Simulation summary

PBE+D3(BJ) run on PtVTe4 in No. 10, +3% (100) biaxial strain, out-of-plane dimension fixed (remark: doubtful) finished: strain-induced change in total energy = 17.84 meV per atom
DFT-PBEsol run on BiTiSc2O6 in No. 146 (remark: without LO-TO splitting) finished: top zone-centre optical mode = 619 1/cm
DFT-PBE run on CsCl-type CoTi finished: bulk elastic modulus = 164 GPa [expt.: bulk modulus = 154 GPa]
DFT-PBEsol run on NbTaO4 in No. 14 finished: DOS near EF (about ±0.4 eV) = 0.438 states/eV per atom
MEAM (force field) run on CrFe2CoNi8 in P4/mmm finished: single-crystal elastic constant C44 = 106.9 GPa
PET-OMat-S (machine-learned potential) run on Sn2CuAgNi4 in No. 166, uniaxial strain ∥ [0001]: +1.5% finished: strain-induced change in total energy = 1.634 meV per atom, tension-positive uniaxial stress = 2.406 GPa
vdW-DF-C09 run on Ti2ScNaO6 in No. 123 finished: mean atomic volume = 11.0 Å³/atom
DFT-PBEsol run on C, 2D sheet, under an in-plane biaxial strain of +1.5% (remark: doubtful) finished: work function = 4.44 eV